Computed values

Within HSE06+D3(BJ), InTe (R3m, #160) is found to have a theoretical electronic band gap of 0.8 eV. Experiment gives InTe (tetragonal TlSe-type, I4/mcm) a band gap of 0.4 eV (77 K, scanning tunnelling spectroscopy).

CsRbHgTe (F$\bar{4}$3m, #216) was studied in B3LYP, where its theoretical electronic band gap equals 2.8 eV.

Within DFT-HSE06, Ba$_{2}$AuCu (P4/mmm, #123) is found to have a theoretical electronic band gap of 0.0 eV.

Within HSEsol, Al$_{5}$Sb$_{3}$As$_{2}$ (Cm, #8) (under biaxial strain of +2.25% in the (001) plane) is found to have a theoretical electronic band gap of 1.6 eV.